Calculated properties

## K2CuAuC4 (potassium copper gold carbide) in No. 123, using the Rb2CuAuC4 cell parameters
DFT-PBEsol results
bulk modulus: 28 GPa

## L21 ZrCo2Ga, -1% (001) biaxial strain
DFT (LDA) results
mean atomic volume: 12.9 Å³ per atom

## Mn-Cu-Zn compound MnCu3Zn4 in No. 123, +1.5% biaxial strain in (100), no Poisson relaxation
MS1 results
DOS near E_F (about ±0.2 eV): 0.337 states/eV per atom
spin polarization near E_F: -21.25 %
largest on-site spin moment: 3.042 μB

## V2Mo5 in C2/m
r2SCAN+rVV10 results
E_form: -0.12 eV/atom

## Pt4S in P-421c, at 2.5 GPa
DFT-HSE06 results
calculated electronic band gap: 0.00 eV

## FeSbO4 in No. 109, moments aligned ferromagnetically
DFT-PBEsol results
DOS near E_F (about ±0.4 eV): 0.362 states/eV per atom
spin polarization near E_F: -62.92 %
largest on-site spin moment: 2.557 μB

## Si2CN4 in No. 41, -3% (010) biaxial strain
DFT-r2SCAN results
strain-induced change in total energy: 13.92 meV atom⁻¹
average of the two in-plane principal stresses (tension taken as positive): -5.773 GPa

## chalcopyrite ZnSnAs2 in I-42d, +1.5% biaxial strain in the (001) plane
PET-OMat-S (machine-learned potential) results
strain-induced change in total energy: 2.596 meV atom⁻¹
average of the two in-plane principal stresses (tension taken as positive): 1.035 GPa

## TiNbSb (titanium niobium antimonide) in No. 107
vdW-DF3-opt1 results
DOS near E_F (about ±0.2 eV): 0.641 states/eV per atom
average electron speed at the Fermi level: 3.567 10⁵ m/s

## Ru-Co-Pt-Pd compound RuCoPtPd in No. 47
DFT (LDA) results
remark: doubtful: it includes the strain energy of another functional's geometry
E_form: 0.17 eV/atom

## CsCuAs in C2/m, -1.5% biaxial strain in the (100) plane
HSE12s results
remark: doubtful: the k-mesh, or the interpolation on it, may be too coarse
strain-induced change in total energy: 2.975 meV atom⁻¹
average of the two in-plane principal stresses (tension taken as positive): -0.980 GPa

## PbZnTe2 (lead zinc telluride) in No. 160, +2% biaxial strain in (0001), no Poisson relaxation
HSE06+D3 results
calculated electronic band gap: 0.97 eV

## Hf2CoSi2 (hafnium cobalt silicide) in No. 12
DFT-r2SCAN results
E_form: -0.85 eV/atom

## Pt-Ni-Ag compound Pt4NiAg in No. 123, moments aligned ferromagnetically
BEEF-vdW results
total magnetic moment per atom: 0.27 Bohr magnetons per atom

## La3TeO3 in R-3
SevenNet-l3i5 (machine-learned potential) results
mean atomic volume: 24.5 Å³ per atom

## ZnSnSSe in No. 186
MS0 results
remark: doubtful: it includes the strain energy of another functional's geometry
E_form: -0.39 eV/atom

## Cd3Hg4S3Se4 in No. 160
optPBE-vdW results
remark: doubtful
DOS near E_F (about ±0.4 eV): 0.369 states/eV per atom

## PbCO3 in Pmmn
r2SCAN+rVV10 results
mean atomic volume: 12.0 Å³ per atom
experiment: PbCO3 (Pnma): volume 13.50 Å³/atom (diffraction)

## NaRa2ReO6 (sodium radium rhenium oxide) in No. 225
revTPSS results
E_form: -2.23 eV/atom

## B2S2O9 in No. 5, +1.5% biaxial strain in (001), no Poisson relaxation
r2SCANh results
calculated electronic band gap: 8.82 eV

## InSeS in No. 12
vdW-DF2 results
bulk modulus: 33 GPa

## Y2Ni3MnGe4 in P-4m2, -2.4% biaxial strain in the (001) plane
MACE-MPA-0 (machine-learned potential) results
mean atomic volume: 16.3 Å³ per atom

## U-Pd-Al compound UPd2Al3 in No. 191
DFT-PBEsol results
remark: not the ground state
DOS near E_F (about ±0.2 eV): 1.429 states/eV per atom
spin polarization near E_F: 70.57 %
Voigt–Reuss–Hill shear modulus: 70.82 GPa
Young's modulus E in the Hill approximation: 180.5 GPa
elastic stiffness constant C11: 211.5 GPa
elastic stiffness constant C12: 89.83 GPa

## InGaS2 in P3m1
rev-vdW-DF2 results
mean atomic volume: 24.1 Å³ per atom